| formula | symmetry | case | functional | remark | result | experiment |
|---|---|---|---|---|---|---|
| PtAgC4N4 | Cmcm | on the lattice of NiAgC4N4 | rVV10 | - | min. optical phonon freq. at Γ (imag. as negative) -128.2 cm⁻¹ | - |
| Mg2PH | R-3m, rhombohedral | - | r2SCAN | - | effective mass of electrons 0.42 m0 | - |
| Ti2ZnSn | P4/mmm, tetragonal | - | LDA | - | enthalpy of formation -0.35 eV/atom | - |
| Sc2Hf2O7 | Fd-3m, cubic | - | HSE06 | - | theoretical Eg (direct) 3.675 eV | - |
| Ti2Se3 | R-3c | +1% biaxial strain in the (0001) plane | OFR2 | - | volume 20.4 Å³ per atom | - |
| Ti3Pt2Ga | P4/mmm | - | LDA | - | volume 14.7 Å³ per atom | - |
| MgTe | F-43m, cubic | [001], [110] shear strain component = +2.25% | PBEsol | - | theoretical Eg 2.28 eV | unstrained MgTe (F-43m): band gap 3.6 eV |
| Fr2CuAgO4 | Amm2, orthorhombic | uniaxial strain ∥ [100]: +3% | HSE06 | - | min. optical phonon freq. at Γ (imag. as negative) 38.12 cm⁻¹ | - |
| W4TiC5 | Amm2, orthorhombic | - | r2SCAN | - | volume 10.5 Å³ per atom | - |
| TlMgRhI6 | P312 | - | revPBE0 | - | incompressibility 12 GPa | - |
| Ge2S3Se | Cm, monoclinic | - | r²SCAN+D3(BJ) | - | directional harmonic mean hole mass ⟨1/mh*⟩⁻¹ 1.796 m0 | - |
| CaMgAu2 | P4/mmm, tetragonal | - | HSE06 | - | theoretical Eg 0.00 eV | - |
| IrRhCdPb | F-43m, cubic | lattice fixed to that of IrRhCdGa | r2SCAN | without LO-TO splitting | highest Γ-point phonon frequency 219 cm⁻¹ | - |
| Ga2AlN3 | P63mc | - | PBEsol | - | volume 11.1 Å³ per atom | - |
| BiN2F5 | Immm, orthorhombic | [010], [100] shear strain component = +2.4% | PET-OMAD-S+D3(BJ) (machine-learned potential) | - | strain energy per atom 0.134 meV per atom; tangential stress 0.040 GPa | - |
| CaZnAl4 | F-43m | - | HSE06 | doubtful: it includes the strain energy of another functional's geometry | enthalpy of formation -0.02 eV/atom | - |
| Si5C2Ge3 | Cm, monoclinic | - | PBEsol | - | density of states within about 0.2 eV of the Fermi energy 0.095 states/eV per atom | - |
| CaY2O4 | Cmcm, orthorhombic | - | GW (G0W0 from r²SCAN) | - | theoretical Eg (direct) 5.213 eV | - |
| wurtzite InP | - | uniaxial strain ∥ [11-20]: -2.4% | LDA | - | min. optical phonon freq. at Γ (imag. as negative) 49.58 cm⁻¹ | - |
| Be2SSe | P-4m2, tetragonal | uniaxial strain ∥ [110]: -1.6% | PBEsol+D3(BJ) | - | volume 15.1 Å³ per atom | - |
| ScGaN2 | Pmn21 | - | HSE06 | - | theoretical Eg 3.73 eV | - |
| Zr3SiSe | Cmcm, orthorhombic | under biaxial strain of +0.8% in the (001) plane | r2SCAN | - | density of states within about 0.2 eV of the Fermi energy 0.487 states/eV per atom; strain energy per atom 1.335 meV per atom; direction-averaged in-plane stress σip (positive for tension) 1.223 GPa | - |
| Sn2AlNbO6 | Pmm2 | - | LDA | - | directional harmonic mean hole mass ⟨1/mh*⟩⁻¹ 0.471 m0 | - |
| In2PAs | P3m1, trigonal | - | SCAN | - | theoretical Eg 0.44 eV | - |